Simulation summary

When C₁₀Br₂₂ (space group P1̄) (-1.6% biaxial strain in the (100) plane) is calculated with r2SCAN+D3(BJ), the unit cell dimension a is 6.594 Å, the lattice parameter b is 6.564 Å, the unit-cell edge length c is 19.56 Å, the density is 3.967 g/cc, the ⟨dNN⟩ is 1.798 Å and the minimum first-shell coordination distance d_min of C is 1.339 Å.
When La2NiSb (space group Pnma) is calculated with DFT-r2SCAN, the unit cell dimension a is 8.273 Å, the lattice parameter b is 4.591 Å, the unit-cell edge length c is 11.74 Å, the density is 6.825 g/cc, the ⟨dNN⟩ is 2.722 Å and the minimum first-shell coordination distance d_min of La is 2.690 Å. In experiments on it, a = 8.256, b = 4.522, c = 11.955 Å (powder and single-crystal X-ray diffraction, on the paper's own axes).
When HfRuGe (space group Pnma) (-1% biaxial strain in the (100) plane) is calculated with DFT-r2SCAN, the unit cell dimension a is 6.487 Å, the lattice parameter b is 4.095 Å, the unit-cell edge length c is 7.335 Å, the density is 12.01 g/cc, the ⟨dNN⟩ is 2.576 Å and the minimum first-shell coordination distance d_min of Ru is 2.455 Å.
When Rb2LiNiF6 (space group Fm-3m) (spins ferromagnetic) is calculated with DFT-PBEsol, the unit cell dimension a is 8.081 Å, the density is 4.412 g/cc and the ⟨dNN⟩ is 2.113 Å.
When SnHg3S4 (space group P-43m) is calculated with DFT-HSE06, the unit cell dimension a is 6.060 Å, the density is 6.334 g/cc, the ⟨dNN⟩ is 2.605 Å, the minimum first-shell coordination distance d_min of Sn is 2.755 Å and the longest Sn bond length in the first coordination shell is 2.755 Å.
We ran DFT-r2SCAN on PbNb₅ (space group Cmmm) and found that its unit cell dimension a is 4.677 Å, its lattice parameter b is 13.82 Å, its unit-cell edge length c is 3.497 Å, its density is 9.870 g/cc, its ⟨dNN⟩ is 2.842 Å and its minimum first-shell coordination distance d_min of Pb is 2.920 Å.
We ran r2SCAN+D3(BJ) on HfSbS₄ (space group C2/m) and found that its unit cell dimension a is 13.41 Å, its lattice parameter b is 3.649 Å, its unit-cell edge length c is 6.459 Å, its density is 5.139 g/cc, its ⟨dNN⟩ is 2.553 Å and its lattice angle β of the conventional cell is 118.8 °.
We ran DFT-r2SCAN on Rb₃PoF (space group Pm3̄m) and found that its unit cell dimension a is 5.590 Å, its density is 4.604 g/cc and its ⟨dNN⟩ is 3.027 Å.
When C14H12N2O4 (space group P-1) (at 6 GPa) is calculated with r2SCAN+D3(BJ), the unit cell dimension a is 3.457 Å, the lattice parameter b is 8.266 Å, the unit-cell edge length c is 9.114 Å, the density is 1.934 g/cc, the ⟨dNN⟩ is 1.131 Å and the minimum first-shell coordination distance d_min of H is 1.074 Å. In the lab, C14H12N2O4 (P-1) shows a = 3.875, b = 8.906, c = 10.016 Å (on the paper's own axes).
We ran DFT-r2SCAN on ordered GaP₀.₆As₀.₄ (space group C2) and found that its unit cell dimension a is 12.37 Å, its lattice parameter b is 5.536 Å, its unit-cell edge length c is 8.750 Å, its density is 4.632 g/cc, its ⟨dNN⟩ is 2.379 Å and its lattice angle β of the conventional cell is 135.0 °.
We ran DFT-r2SCAN on AlGaZnS₄ (space group I4̄) (at 0.5 GPa) and found that its unit cell dimension a is 5.283 Å, its unit-cell edge length c is 10.36 Å, its density is 3.334 g/cc, its ⟨dNN⟩ is 2.272 Å, its minimum first-shell coordination distance d_min of S is 2.258 Å and its longest S bond length in the first coordination shell is 2.336 Å.
We ran DFT-r2SCAN on Ga₂CoO₆ (space group Pnnm) (no spin) and found that its unit cell dimension a is 4.319 Å, its lattice parameter b is 4.935 Å, its unit-cell edge length c is 8.353 Å, its density is 5.492 g/cc and its ⟨dNN⟩ is 1.849 Å.
When Na2InGaTe4 (space group Fmm2) is calculated with DFT-HSE06, the unit cell dimension a is 8.814 Å, the lattice parameter b is 8.811 Å, the unit-cell edge length c is 14.94 Å, the density is 4.242 g/cc and the ⟨dNN⟩ is 2.768 Å.
When Zn₂Pt₃V (space group P4/mmm) is calculated with DFT-r2SCAN, the unit cell dimension a is 2.786 Å, the unit-cell edge length c is 10.97 Å, the density is 14.96 g/cc, the ⟨dNN⟩ is 2.670 Å, the minimum first-shell coordination distance d_min of Pt is 2.667 Å and the longest Pt bond length in the first coordination shell is 2.786 Å.
When Zn₄Cd₂S₃Se₃ (space group P3m1) is calculated with DFT-PBEsol, the unit cell dimension a is 3.967 Å, the unit-cell edge length c is 19.85 Å, the density is 5.029 g/cc and the ⟨dNN⟩ is 2.409 Å.
We ran DFT-PBEsol on Cs2AlF6 (space group P-3m1) (at 15 GPa) and found that its unit cell dimension a is 5.554 Å, its unit-cell edge length c is 4.387 Å, its density is 5.763 g/cc, its ⟨dNN⟩ is 2.000 Å and its mean bond length between the Cs site and its 12 nearest neighbours is 2.792 Å.